r2SCAN run on InAl₃BAs₅ (R3m), sheared by +1.5% between the [11-20] and [1-100] axes finished: mean nearest-neighbor separation = 2.364 Å, shortest As nearest-neighbour distance = 2.079 Å, maximum first-shell As–neighbour separation r_max = 2.617 Å
r2SCAN run on Ti₃Si (Pmmn) finished: density of states N(E) averaged over approximately EF ± 0.2 eV = 0.683 states/eV per atom
PBEsol run on Na₃BrI₂ (P1), P1 site ordering, fraction of unlike pairs = 50% finished: effective mass of electrons = 0.37 m0
HSE06 run on Ti₂Co₅NiAl₄ (I4/mmm), under uniaxial strain of +1% in the [001] direction finished: volume = 11.8 Å³ per atom
PBEsol run on YRh₃B₂ (P6/mmm) finished: B0 = 231 GPa
WC run on Rb₂PbBr₂I₂ (I4/mmm) finished: effective mass of electrons = 0.23 m0
rigid-ion Morse (force field) run on NiGeO₃ (R32) finished: B0 = 209 GPa
HSE12s run on Mg2In2O5 (P63/mmc) finished: calculated band gap Eg = 3.15 eV
HSE06+D3 run on Sc₆S₂Se₂Te₅ (C2/m), at 1.5 gigapascals finished: unit-cell edge length a = 20.37 Å, b = 3.926 Å, c = 10.09 Å, ρ = 4.803 g/cc, mean nearest-neighbor separation = 2.669 Å, shortest Sc nearest-neighbour distance = 2.445 Å
HSE06 run on KAlTe2 (P42/m), +1.5% biaxial strain in the (001) plane finished: unit-cell edge length a = 8.030 Å, c = 6.341 Å, ρ = 2.610 g/cc, mean nearest-neighbor separation = 2.848 Å, shortest K nearest-neighbour distance = 3.524 Å, maximum first-shell K–neighbour separation r_max = 4.317 Å
r2SCAN run on Na2SnI4 (Cmmm) finished: effective mass of electrons = 0.48 m0
PET-OMat-S (machine-learned potential) run on In₅AlN₃As₃ (P3m1), sheared by +1.5% between the [0001] and [11-20] axes finished: elastic strain energy = 0.251 meV/atom, τ_shear = 0.304 GPa
PBEsol run on Cr2Co3Ir3 (Fmmm), +0.75% uniaxial strain along [100] (remark: doubtful) finished: unit-cell edge length a = 7.194 Å, b = 7.300 Å, c = 7.329 Å, ρ = 14.80 g/cc, mean nearest-neighbor separation = 2.562 Å, shortest Cr nearest-neighbour distance = 2.562 Å
r2SCAN run on FePd₃ (I4/mmm) (remark: without LO-TO splitting) finished: ω_max(Γ) = 218 1/cm
r2SCAN run on TaNb5C6 (R32), -1.5% biaxial strain in the (0001) plane finished: density of states N(E) averaged over approximately EF ± 0.4 eV = 0.394 states/eV per atom, elastic strain energy = 10.65 meV/atom, average in-plane normal stress (+ tensile, − compressive) = -8.915 GPa
HSE06 run on La₂Fe₂SiGe₃ (P1) (remark: doubtful: it includes the strain energy of another functional's geometry) finished: E_form = -0.28 eV/atom
MS1 run on InAl₅As₃Bi₃ (P3m1), lattice parameters set to InAl₅As₃Sb₃ values finished: calculated band gap Eg = 0.15 eV
rev-vdW-DF2 run on VZrS₂Se₂ (C2/m) finished: magnetic moment = 0.17 Bohr magnetons per atom
PET-OMAD-S (machine-learned potential) run on HfRhGe (Pnma) finished: B0 = 168 GPa
r2SCAN run on SrMgCoGa2 (P4/mmm), spins ferromagnetic finished: magnetic moment = 0.22 Bohr magnetons per atom
PBEsol run on HfTi₂Se₆ (C2/m) finished: volume = 22.9 Å³ per atom
PBEsol run on WAg₂Ni₂ (C2/m) finished: E_form = 0.32 eV/atom
PBEsol run on Hf₃RhNi₂Al₃ (P-62m) finished: calculated band gap Eg = 0.00 eV
vdW-DF-cx run on BaPbHf₂O₆ (Pmm2) finished: effective mass of electrons = 0.94 m0
r2SCAN run on V₅CuOs₄ (P4/mmm) finished: E_form = -0.21 eV/atom
PBEsol run on Fe₃Co₂Al₃ (R3m), at 6 gigapascals finished: density of states N(E) averaged over approximately EF ± 0.2 eV = 0.654 states/eV per atom, spin polarisation near the Fermi level = 38.05 %, maximum site-projected spin moment = 2.348 μB
rSCAN run on cubic SrHfO3 (Pm-3m) finished: calculated direct band gap = 4.664 eV [experiment: SrHfO3 (Pnma): band gap 6.1 eV (film, spectroscopic ellipsometry)]
PBEsol run on C₁₄H₁₈Br₂At₂N₂ (P-1) finished: θD from elastic constants = 130.9 K
r²SCAN+rVV10 run on HfTiMoPd (P4mm) finished: volume = 16.7 Å³ per atom
PBEsol run on W₂Si₃ (C2/m) finished: density of states N(E) averaged over approximately EF ± 0.2 eV = 0.488 states/eV per atom
PET-OMat-S (machine-learned potential) run on Ag3Sn4 (P-3m1) finished: softest optical mode frequency at q = 0 (negative if unstable) = 41.83 1/cm
PBEsol run on Co₂Pd₈Ga (C2/m) finished: E_form = -0.14 eV/atom